DFT results

| Crystal | Space group | System | Theory | Remark | Result | measured |
|---|---|---|---|---|---|---|
| Sb2ZrO5 | Cmc21 | - | optB86b-vdW | - | electron band mass 0.72 m_e | - |
| ordered ZnS0.4Se0.6 | R-3m, #166 | - | SevenNet-0 (machine-learned potential) | - | formation energy per atom -0.44 eV per atom | - |
| MoV4 | I4/m | - | DFT-PBEsol | - | stiffness matrix element C33 331.4 GPa; stiffness matrix element C44 30.79 GPa; ν_VRH 0.391; polycrystalline P-wave velocity 6.111 km/s; speed of sound (shear waves, polycrystal) 2.583 km/s; θD from elastic constants 366.1 K | - |
| In2PbGeI4Br2 | Cm, #8 | - | DFT-r2SCAN | - | mh* (harmonic average over directions) 0.784 m_e; highest Γ-point phonon frequency of the simulation cell 154.3 cm⁻¹; mixing energy relative to InGeI2Br and InPbI2Br in the Cm structure 7.082 meV atom⁻¹ | - |
| InGa2P2As | I-4m2 | at 1.5 GPa | GW (G0W0 from r2SCAN) | - | theoretical band gap 1.79 eV | - |
| Co4PtAl5 | P4/mmm | +3.38% shear strain between [110] and [001] | DFT-PBEsol | - | lowest q = 0 optical phonon frequency ν_opt (minus sign if imaginary) 56.91 cm⁻¹ | - |
| AgTlTe2 | C2/m | - | DFT-HSE06 | - | near-Fermi-level density of states (DOS, window half-width ≈ 0.4 eV) 0.558 states/eV per atom | - |
| cubic boron arsenide | F-43m, #216 | +1.5% [001] uniaxial strain | PBEsol+D3 | - | atomic volume 13.8 Å3/atom | unstrained BAs (F-43m): volume 13.63 Å³/atom (diffraction) |
| 4H-silver | - | +1.2% [11-20] uniaxial strain | EAM (force field) | without LO-TO splitting | highest optical phonon frequency at Γ 172 cm⁻¹ | - |
| PdPtNi2 | P4/mmm | - | EAM (force field) | - | stiffness matrix element C44 88.70 GPa; ν_VRH 0.373; polycrystalline P-wave velocity 4.462 km/s; speed of sound (shear waves, polycrystal) 2.008 km/s; θD from elastic constants 288.5 K | - |
| YLuH4 | P4/mmm, #123 | (1,1) superlattice | r2SCAN+D3(BJ)-ATM | - | atomic volume 10.9 Å3/atom | - |
| CsKYInCl6 | R3, #146 | - | r2SCAN+D3(BJ) | - | mean high-frequency relative permittivity 2.880; mean long-wavelength refractive index 1.697; birefringence (ne − no) -0.028 | - |